Simulation summary

| Formula | Symmetry | Theory | Calculated band-gap energy [eV] | measured |
|---|---|---|---|---|
| In2PaCl6 | P21/c | DFT-HSE06 | 3.26 | - |
| CuPO3F | P-1 | DFT-HSE06 | 3.93 | - |
| PuTl2O2Cl4 | No. 12 | DFT-HSE06 | 2.13 | - |
| Pd5AuAs2 (palladium gold arsenide) | No. 71 | DFT-r2SCAN | 0.00 | - |
| LiCd2InS4 (lithium cadmium indium sulfide) | No. 8 | DFT-r2SCAN | 1.78 | - |
| C4H16Br3CeO4 | P-1 | DFT-HSE06 | 4.67 | - |
| BaVN3 (barium vanadium nitride) | No. 63 | DFT-HSE06 | 0.29 | - |
| AgInS2 (silver indium sulfide) | No. 166 | DFT-HSE06 | 0.91 | AgInS2 (I-42d): band gap 1.87 eV (300 K) |
| Rb2USnSe4 (rubidium uranium tin selenide) | No. 10 | r²SCAN+rVV10 | 0.68 | - |
| UCs2As2O9 | No. 59 | DFT-HSE06 | 4.69 | - |
| EuAl2Cl8 (europium aluminum chloride) | No. 13 | DFT-HSE06 | 4.00 | - |
| intermetallic ZrCoRuGa | No. 216 | DFT-HSE06 | 0.21 | - |
| ZrTeS | P3m1 | DFT-HSE06 | 0.28 | - |
| Ag2ZnS4C4N4 | No. 15 | DFT-HSE06 | 4.26 | - |
| Hf3Zr2N4 (hafnium zirconium nitride) | No. 12 | DFT-HSE06 | 0.00 | - |
| intermetallic Ni8Zn2Sn | No. 12 | DFT-r2SCAN | 0.00 | - |
| La7RuBr12 | R-3 | DFT-HSE06 | 0.45 | - |
| Cs2LiNp3O12 | R-3m | DFT-HSE06 | 2.74 | - |
| LaBi2TaO7 (lanthanum bismuth tantalum oxide) | No. 74 | DFT-HSE06 | 2.85 | - |
| C18H30CoN8O10 | No. 2 | DFT-HSE06 | 3.57 | - |
| Bi7Sb (bismuth antimonide) | No. 8 | r²SCAN+rVV10 | 0.00 | - |
| CsBiCdTe3 (cesium bismuth cadmium telluride) | No. 63 | DFT-HSE06 | 1.30 | - |
| MgRh6Ir | Fm-3m | DFT-r2SCAN | 0.00 | - |
| Mo2Cr3C2 | C2/m | DFT-r2SCAN | 0.00 | - |
| intermetallic Mg2Co2Al | No. 71 | DFT-r2SCAN | 0.00 | - |
| AgAuTa2S4 | P-3m1 | DFT-HSE06 | 0.00 | - |
| BiLa4PTe2 | No. 10 | r²SCAN+rVV10 | 0.00 | - |
| K2Ni3PdF12 (potassium nickel palladium fluoride) | No. 166 | r²SCAN+U | 0.94 | - |
| AuBrF2 | No. 52 | r²SCAN+rVV10 | 1.86 | - |
| Ba2SiSe3S | P21/m | DFT-HSE06 | 3.35 | - |
| LaNiRhSbP | P4/nmm | DFT-HSE06 | 0.00 | - |
| LiCa2IO6 | P21/c | DFT-HSE06 | 5.02 | - |